First-principles data

A sheet of InGaSeTe (Cm) (1 layer) was studied in optB88-vdW (remark: doubtful), where its ionization energy equals 5.62 eV.
The (001) surface of Ag2CO3 (P21/m) (10.0 Å film) was studied in LAK, where its ionization energy equals 6.38 eV.
A (11-20) slab of O3-sodium cobalt oxide (film thickness 5.8 Å) was studied in r²SCAN, where its ionization energy equals 3.65 eV.
Within revPBE, the (110) surface of zinc-blende InSb (F-43m) (11.5 Å film) is found to have an ionization energy of 4.32 eV. Measurements on it find an ionisation energy of 4.84 eV (single crystal, (110) face, 1x1 surface).
A sheet of WMoS2Se2 (Cm) (2 ML) was studied in optB88-vdW, where its ionization energy equals 5.42 eV.
Within r²SCAN, a (010) slab of ordered Ga0.75Al0.25N (Cm) (film thickness 6.3 Å) is found to have an ionization energy of 6.11 eV.
Within HSE06@PBE, a sheet of Ga4Te2SeS (Cm) (3 ML) (remark: doubtful) is found to have an ionization energy of 5.45 eV.
Within rev-vdW-DF2, a (001) slab of rock-salt scandium mononitride (film thickness 9.0 Å) is found to have an ionization energy of 3.84 eV.
A (0001) slab of beta-tin(IV) nitride (film thickness 3.4 Å) was studied in GGA-PBE, where its ionization energy equals 5.95 eV. Experimentally, Sn3N4 (Fd-3m) has an ionisation energy of 5.9 eV (film).
A (110) slab of chalcopyrite copper gallium disulfide (film thickness 7.6 Å) was studied in LDA, where its ionization energy equals 5.43 eV.
Within GGA-PBEsol, an As_S center in a sheet of ordered AlSe0.5S0.5 (on 1 of 8 sublattice sites) is found to have an ionization energy of 5.51 eV.
Within LDA, a sheet of SnPtS2Se2 (Pm) (3 ML) (remark: doubtful) is found to have an ionization energy of 5.29 eV.
A (0001) slab of alpha-quartz silicon dioxide (P3_221) (film thickness 7.3 Å) was studied in PBE+D4, where its ionization energy equals 8.57 eV. Measurements on SiO2 (amorphous) find an ionisation energy of 9.4 eV.
A sheet of PbSnS2 (Amm2) (1-layer slab) was studied in rVV10 (remark: doubtful), where its ionization energy equals 4.19 eV.
Within AM05, a (11-20) slab of CuNbO3 (R-3c) (film thickness 10.3 Å) is found to have an ionization energy of 5.47 eV.
Within GGA-PBE, a (10-11) slab of Li2HfN2 (P-3m1) (film thickness 5.0 Å) is found to have an ionization energy of 2.70 eV.
A (100) slab of matlockite-type BaFCl (film thickness 6.6 Å) was studied in vdW-DF-cx, where its ionization energy equals 5.76 eV.
A (11-20) slab of ordered Ge0.25Si0.75 (R3m) (H-terminated 7.8 Å slab) was studied in LDA, where its ionization energy equals 4.77 eV.
Within HSE06@PBE, a (101) slab of bismuth oxyselenide (Bi2O2Se) (I4/mmm) (film thickness 11.1 Å) is found to have an ionization energy of 5.10 eV. When Bi2O2Se (I4/mmm) is measured, the ionisation energy is 5.1 eV (n-type, valence band level).
A (110) slab of ordered Cd0.5Zn0.5Te (I-42d) (film thickness 8.9 Å) was studied in GGA-PBEsol, where its ionization energy equals 5.25 eV.
The (0001) surface of akimotoite (MgSiO3) (R-3) (18.3 Å film) was studied in TPSS, where its ionization energy equals 5.13 eV.
A (100) film of ZrO2 (about 7 Å thick, with S for the outermost O) was studied in GGA-PBE, where its ionization energy equals 6.62 eV.
A (110) slab of chalcopyrite copper indium diselenide (I-42d) (film thickness 4.2 Å) was studied in GGA-PBE, where its ionization energy equals 5.26 eV. In the lab, CuInSe2 (I-42d) shows an ionisation energy of 5.65 eV (single crystal, (011) face, photoelectron spectroscopy).
A (11-20) slab of ordered AlP0.6As0.4 (R3m) (film thickness 4.0 Å) was studied in GGA-PBE, where its ionization energy equals 5.87 eV.
The (11-20) surface of Si2CGe (P3m1) (6.9 Å film) was studied in GGA-PBEsol, where its ionization energy equals 4.45 eV.
A (11-20) slab of ordered ZnS0.5Te0.5 (R3m) (film thickness 8.1 Å) was studied in GGA-PBE, where its ionization energy equals 5.44 eV.
Within LDA, a (11-20) slab of BAlAsSb (P3m1) (film thickness 7.5 Å) is found to have an ionization energy of 4.71 eV.
Within revPBE+D3(BJ), the (11-20) surface of ilmenite-type LiAsO3 (R-3) (9.6 Å film) is found to have an ionization energy of 7.39 eV.
Within GGA-PBEsol, a (10-10) slab of wurtzite zinc(II) oxide (P6_3mc) (film thickness 5.6 Å) is found to have an ionization energy of 5.88 eV. As measured, it has an ionisation energy of 7.82 eV ((10-10) face).
Within GGA-PBEsol, the (110) surface of rock-salt LiCl (Fm-3m) (10.7 Å film) is found to have an ionization energy of 6.71 eV.
A (11-20) slab of copper indium oxide (CuInO2) (P3m1) (film thickness 7.0 Å) was studied in GGA-PBE, where its ionization energy equals 4.66 eV.
A sheet of SnPbGe6S3Se5 was studied in r²SCAN (remark: doubtful: it relaxed to a cell whose proportions differ from the given one's by over 8%), where its ionization energy equals 4.98 eV.